{"compound": "Zn2(Se2O4)(SeO3)", "space_group": "Cm", "method": "r2SCAN+rVV10", "magnetic moment per atom [μ_B/atom]": 0.00}
{"compound": "ZnBeSi2O6", "space_group": "C222", "method": "r2SCAN", "density [g/cm³]": 3.60, "formation energy ΔEcp relative to the most competing phases [meV per atom]": 111, "cohesive energy per atom [eV atom⁻¹]": 5.81}
{"compound": "RbGeI3", "space_group": "P212121", "method": "HSE06", "computed direct band gap [eV]": 2.93, "computed band-gap energy (incl. SOC) [eV]": 2.66}
{"compound": "SrAuN", "space_group": "Pnma", "method": "HSE06", "computed band gap Eg [eV]": 1.38}
{"compound": "TiMoBC", "space_group": "Cmcm", "method": "r2SCAN+rVV10", "average volume per atom [Å3/atom]": 10.3}
{"compound": "Mg(SCN)2", "space_group": "Pm", "method": "HSE06", "computed direct band gap [eV]": 3.31}
{"compound": "KBaBi", "space_group": "Pnma", "method": "a calculation of effective masses (r2SCAN on HSE06+D3's structure, without spin-orbit coupling)", "smallest principal effective mass of holes [m₀]": 0.17, "highest hole effective mass in any crystal direction [m₀]": 1.92, "separation ΔE between the top valence band and the next lower band at the hole band edge [eV]": 0.29, "closest approach in energy of the next band to the lowest conduction band in the vicinity of the CBM [eV]": 0.01, "minimum splitting between the top two valence bands near the VBM [eV]": 0.15, "larger of the average electron and hole effective masses in r2SCAN [m₀]": 0.41}
{"compound": "Cs3IO5", "space_group": "Cmcm", "method": "HSE06", "magnetic moment per atom [μ_B/atom]": 0.00}
{"compound": "HfAu2", "space_group": "I4/mmm", "method": "r2SCAN", "E_f [eV atom⁻¹]": -0.60}
{"compound": "Ba3CdIn2", "space_group": "P-3m1", "system": "pair: Cd In", "method": "a learned potential, in random cells that it relaxed and DFT didn't", "ordering energy E_ord calculated with an ML potential [meV per atom]": -6}
{"compound": "HfSiO4", "space_group": "I41/amd", "method": "PBEsol, quasi-harmonic to first order", "PBEsol coefficient of linear thermal expansion (CLTE) at 300 K, averaged over the three axes [ppm/°C]": 2.9, "average linear thermal expansion coefficient from 300 to 1000 K calculated with PBEsol [ppm/°C]": 4.1, "mode-averaged Grüneisen parameter at 300 K calculated with the PBEsol functional": 0.75, "measured": "linear thermal expansion coefficient = 3.6 10⁻⁶/K (298 to 1573 K, XRD)"}
{"compound": "LuGe", "space_group": "Cmcm", "method": "r2SCAN", "density [g/cm³]": 9.81, "formation energy ΔEcp relative to the most competing phases [meV per atom]": -26, "cohesive energy per atom [eV atom⁻¹]": 4.98, "DOS(EF) [per eV per atom]": 0.38}
{"compound": "Hg2SnF6", "space_group": "I4/mmm", "method": "r2SCAN", "density [g/cm³]": 7.88, "cohesive energy per atom [eV atom⁻¹]": 2.90}
{"compound": "Ba13Sn8Si6As22", "space_group": "I-42m", "method": "r2SCAN+rVV10", "computed band gap Eg [eV]": 0.92}
{"compound": "Ca3Sn2Ge3", "space_group": "Cmcm", "method": "r2SCAN+rVV10", "average volume per atom [Å3/atom]": 25.4}
{"compound": "ilmenite CdTiO3", "method": "r2SCAN", "electronic part of the relative permittivity at the r²SCAN level": 5.19}
{"compound": "GaS", "space_group": "C2/m", "method": "r2SCAN", "high-frequency dielectric constant ε∞": 6.27, "measured": "GaS (P63/mmc): electronic permittivity = 7.2 (in the basal plane, at 295 K, by far-infrared transmission, on a single crystal)"}
{"compound": "YThP2", "space_group": "P4/mmm", "method": "r2SCAN", "intrinsic resistivity at 300 K [micro-ohm cm]": 14.0}
{"compound": "K2Ti3O7", "space_group": "Aem2", "method": "r2SCAN+rVV10", "average volume per atom [Å3/atom]": 20.5}
{"compound": "Ho4O5Cl2", "space_group": "R-3m", "method": "r2SCAN+D4", "E_f [eV atom⁻¹]": -3.72}
{"compound": "Cs2SrCl4", "space_group": "I4/mmm", "method": "r2SCAN, of the electrons alone", "birefringence magnitude": 0.002, "refr. index": 1.684}
{"compound": "CsCdAuSe2", "space_group": "Cmme", "method": "HSE06", "computed band gap Eg [eV]": 2.73}
{"compound": "CuSi2BAs4", "space_group": "I-4", "method": "r2SCAN", "E_f [eV atom⁻¹]": -0.04}
{"compound": "ScTcRu", "space_group": "Imma", "method": "r2SCAN", "average volume per atom [Å3/atom]": 16.5}
{"compound": "CaMg2N2", "space_group": "P-3m1", "method": "r2SCAN", "density [g/cm³]": 2.97, "formation energy ΔEcp relative to the most competing phases [meV per atom]": -48, "cohesive energy per atom [eV atom⁻¹]": 4.00}
{"compound": "zircon-type LuPO4", "space_group": "I41/amd", "method": "r2SCAN+rVV10", "average volume per atom [Å3/atom]": 11.3, "measured": "volume = 11.40 Å³/atom (diffraction)"}
{"compound": "BaZnOTe", "space_group": "R3m", "method": "evGW0", "computed band gap Eg [eV]": 3.33}
{"compound": "Li2Al2Si3O10", "space_group": "P3121", "method": "HSE06", "computed band gap Eg [eV]": 6.76}
{"compound": "MgIn", "space_group": "P4/mmm", "method": "r2SCAN", "E_f [eV atom⁻¹]": -0.14}
{"compound": "SiH2", "space_group": "Pnma", "method": "HSE06", "computed direct band gap [eV]": 3.89}
{"compound": "RuB", "space_group": "P-6m2", "method": "r2SCAN", "average volume per atom [Å3/atom]": 10.1}
{"compound": "Mg2Pd", "space_group": "I4/mmm", "method": "r2SCAN", "total solar absorptance of a smooth, flat surface [%]": 25, "localized surface plasmon resonance quality factor −ε1/ε2 at 532 nm": 0.34, "reflectivity at 532 nm [%]": 50, "T_vis (daylight, 10 nm thick film) [%]": 41}